{"compound": "W3S5Se", "space_group": "P3m1", "method": "rVV10", "remark": "without LO-TO splitting", "maximum zone-center phonon frequency (no LO-TO splitting) [cm^-1]": 414}
{"compound": "AlBN2", "space_group": "Pm", "system": "(100) biaxial strain, ε = -0.75%", "method": "r2SCAN+rVV10", "calculated band gap [eV]": 1.9}
{"compound": "SnMgPbSe3", "space_group": "Imm2", "method": "DFT-PBEsol", "Hill shear modulus [GPa]": 26.95, "E_Hill [GPa]": 69.75, "Poisson's ratio (Hill)": 0.294, "speed of sound (longitudinal, polycrystalline) [km s⁻¹]": 3.791, "transverse sound velocity vt of the polycrystalline aggregate [km s⁻¹]": 2.048}
{"compound": "Ga2H2IBr3", "space_group": "P3m1", "method": "DFT (LDA)", "calculated band gap [eV]": 0.0}
{"compound": "hexagonal molybdenum phosphide", "method": "r2SCAN+D3(BJ)-ATM", "mean atomic volume [Å³ per atom]": 14, "experiment": "volume 14.35 Å³/atom (diffraction)"}
{"compound": "InLuF4", "space_group": "C2/c", "method": "DFT-HSE06", "calculated band gap [eV]": 3.8}
{"compound": "TaCoIrAl", "space_group": "Pmmm", "method": "DFT-PBEsol", "lowest Γ-point phonon frequency excluding acoustic modes (imaginary reported as negative) [cm^-1]": 47.56}
{"compound": "CdZn3TeSSe2", "space_group": "Amm2", "method": "Stillinger-Weber (force field)", "remark": "without LO-TO splitting", "maximum zone-center phonon frequency (no LO-TO splitting) [cm^-1]": 403}
{"compound": "2H-cuprous aluminate", "space_group": "P63/mmc", "system": "-4.5% strain along the [1-100] axis, no transverse cell relaxation", "method": "DFT-r2SCAN", "strain energy Es [meV atom⁻¹]": 22.74, "uniaxial stress (tension positive) [GPa]": -16.54}
{"compound": "Ca2AsPS6", "space_group": "R3", "method": "HSE06+BSE", "binding energy of the lowest Q = 0 exciton [eV]": 0.743, "n_BSE(589 nm)": 2.376}
{"compound": "SnPbS4", "space_group": "P21/c", "method": "DFT-HSE06", "mean atomic volume [Å³ per atom]": 27}
{"compound": "BiAu3Na2KSb", "space_group": "R3m", "method": "DFT-HSE06", "lowest Γ-point phonon frequency excluding acoustic modes (imaginary reported as negative) [cm^-1]": 34.41}